Calculated properties

| Compound | Symmetry | Theory | Remark | net magnetic moment μ [μ_B/atom] | experiment |
|---|---|---|---|---|---|
| tetragonal Al₅BeIr₈Cs₂Ge₂ | I4/mmm | r2SCAN+rVV10 | - | 0.0 | - |
| hexagonal Al₂Cu₃Y | P6/mmm | r²SCAN | - | 0.0 | - |
| hexagonal Ir₇Os₂B | P6̄m2 | r²SCAN | - | 0.0 | - |
| rhombohedral ScMg₂Te₄ | R3̄m | r2SCAN+rVV10 | - | 0.0 | - |
| triclinic Hf₆O₁₁F₂ | P1̄ | r²SCAN | - | 0.0 | - |
| rhombohedral MoLaS₃ | R3̄ | r²SCAN | - | 0.0 | - |
| monoclinic ThCeLa₂N₄ | P2/m | r²SCAN | - | 0.0 | - |
| H4Si3O4 | P21 | r2SCAN+D4 | - | 0.0 | - |
| RbNaTiGeO5 | Cmme | r²SCAN | - | 0.0 | - |
| triclinic Mo₇Bi₈Se₁₄S₁₂ | P1 | r2SCAN+rVV10 | - | 0.0 | - |
| monoclinic WTa₃SnBi₃O₁₆ | C2 | r²SCAN | - | 0.0 | - |
| tetragonal ZnCuLiSiS₄ | P4̄2₁m | HSE | - | 0.0 | - |
| RbLa2Te3 | P-3m1 | r²SCAN | - | 0.0 | - |
| rhombohedral K₆MgTa₂P₆O₂₄ | R3̄ | r2SCAN+rVV10 | - | 0.0 | - |
| monoclinic Ti₂NaCl₆ | C2/m | r2SCAN+U | the magnetic order is undecided | 0.3 | - |
| Ni11CuSn2Te4 | P4mm | r²SCAN | the magnetic order is undecided | 0.0 | - |
| monoclinic Fe₈Bi₄O₁₉ | P2/m | r2SCAN+U | - | 0.0 | - |
| hexagonal Ta₄AgS₈ | P6₃/mmc | r²SCAN | - | 0.0 | - |
| orthorhombic AuRhCeSi | Cmcm | r²SCAN | - | 0.0 | - |
| tetragonal HgCuAgGeSe₄ | I4̄ | HSE06+D3 | - | 0.0 | - |
| distorted inverse spinel VCuLiO₄ | - | r²SCAN | - | 0.0 | saturation moment per atom = 0.1643 μB (single crystal, in a saturating field, along c, 1.3 K, pulsed-field magnetisation) |
| orthorhombic Lu₂BaS₄ | Pnma | r2SCAN+rVV10 | - | 0.0 | - |
| orthorhombic Sc₃₀MnGdTe₁₆S₃₂ | Pmm2 | r2SCAN+rVV10 | the magnetic order is undecided | 0.1 | - |
| triclinic AsTe₃ | P1 | r2SCAN+rVV10 | - | 0.0 | - |
| orthorhombic Au₃Pt₁₃Zr₄ | Pmm2 | r²SCAN | - | 0.0 | - |
| monoclinic MoZr₂Hf₂C₅ | C2/m | r²SCAN | - | 0.0 | - |
| cubic Cu₃AsS₄ | P4̄3m | HSE06+D3 | - | 0.0 | - |
| orthorhombic Lu₂CaO₄ | Cmcm | r²SCAN | - | 0.0 | - |
| cubic SnRh₃ | Pm3̄m | r²SCAN | - | 0.0 | - |
| orthorhombic OsRe₂Zr₃Si₂B | Amm2 | r²SCAN | - | 0.0 | - |
| orthorhombic Ba₃NTe | Cmcm | r²SCAN | - | 0.0 | - |
| orthorhombic Al₂Te₃ | Cmc2₁ | HSE | - | 0.0 | - |